orthorhombic strontium gallium sulfide (space group Cccm) / DFT-r2SCAN / formation energy: -1.36 eV per atom
monoclinic Ce8B4C5N3 (space group Cm) / r²SCAN+rVV10 / density: 7.22 g/cm³ / cohesive energy: 6.49 eV/atom / states at Fermi level: 0.524 per eV per atom
trigonal Li2TiTeO6 (space group P-31c) / DFT-r2SCAN / density: 4.31 g/cm³ / energy above competing phases: 45 meV/atom / cohesive energy: 4.86 eV/atom
InSe: monolayer InSe with 3 S added and 1 Se removed, structure 0241e6 / PBEsol / energy from the start: 0.00 eV
orthorhombic BaSbO2I (010) surface (space group Cmcm) / band alignment in G0W0 (on r²SCAN's bands) / ionisation energy by G0W0: 7.54 eV / electron affinity by G0W0 at the most stable face: 3.26 eV
orthorhombic ReOs (space group Pmma) / DFT-r2SCAN / net magnetic moment: 0.00 μB per atom
tetragonal UIr2Si2 (space group P4/nmm), no spin / DFT-r2SCAN / volume: 16.4 Å³ per atom [expt.: UIr2Si2 (P4/nmm): volume 16.25 Å³/atom (diffraction)]
Li3TaMoN4 (space group R3m), (0001) surface / DFT-r2SCAN / surface energy: 0.32 J/m²
complex of NV⁻ and a side-position Si impurity (10% ²⁹Si) in diamond (0.56% ¹³C) at an applied strain of (+1, +1, 0)% / r²SCAN hyperfine tensors / nuclear memories per centre: 0.308
orthorhombic CsInBr2 (010) surface (space group Cmcm) / r²SCAN+rVV10 / surface energy: 0.14 J/m²
orthorhombic TaSBr (001) surface (space group Imm2) / the study of adsorption in HSE06+D4 (starting from r²SCAN's structures) / adsorption energy of CO by HSE06+D4: -1.26 eV
trigonal cesium nonachlorodibismuthate (space group P-3m1) / DFT-HSE06 / calculated least direct gap: 3.84 eV [expt.: Cs3Bi2Cl9 (Pnma): smallest direct gap 4.42 eV (295 K, continuum onset)]
tetragonal LiThPbSb (102) surface (space group P4/nmm) / RPBE / adsorption energy of N by RPBE: -1.72 eV
cubic pyrochlore cadmium niobate / DFT-r2SCAN / density: 6.19 g/cm³ / energy above competing phases: 13 meV/atom / cohesive energy: 5.52 eV/atom [expt.: density 6.28 g/cm³ (cubic, 298 K)]
orthorhombic InAlO3 (space group Pnma) / DFT-r2SCAN / volume: 9.8 Å³ per atom
monoclinic Cs2KAlO3 (space group C2/m) / DFT-r2SCAN / net magnetic moment: 0.00 μB per atom
W Σ5(210) GB with both B and C / PBE / boundary energy: -2.33 J/m² / work of separation: 5.34 J/m² / boundary expansion: 0.717 Å
monoclinic Ba2Ca2Hf2O7(O2) (space group P2_1) / DFT-r2SCAN / net magnetic moment: 0.00 μB per atom
H2N–Si(O)–NH–Si–OH dimer under +1% strain / DFT-PBE / strain and crowding energy: 0.19 eV per dimer / ionisation energy: 4.24 eV
Si(tBu)2(OMe)2, 280 °C / PBE-D3 / saddle energy on oxide: 0.85 eV / reaction energy on oxide: -0.34 eV / log10 of the selectivity for oxide: 3.32 / log10 of the exposure that coats the hole, in Pa·s: 11.4 / log10 of the slower surface's coated share: -2.83
BaCa2LaSi2 (space group P4/nmm) / DFT-PBE / volume: 30.9 Å³ per atom
NiO/NiO/Ag(100) under 2% tensile strain / PBE+U / work function: 3.60 eV / ordering energy: 47.4 meV / film's stress: 3.54 N/m / work of separation: 0.490 J/m²
rhombohedral Cu3CdZnIn (10-11) surface (space group R3m) / DFT-r2SCAN / adsorption energy of CH3 by the try's functional: 0.64 eV
SnS–SnSe alloy (10% SnSe) doped with K to 10^18.55 cm⁻³, grown at 400 °C, anion share 1 and a hydrogen partial pressure of 10^−1.5 bar, with a post-growth anneal at 400 °C / r²SCAN (remark: hydrogen from H2 or its compound with the anion, whichever gives it the lower chemical potential; in holes, at the solubility limit) / log10 of the doping limit per cm³: 19.79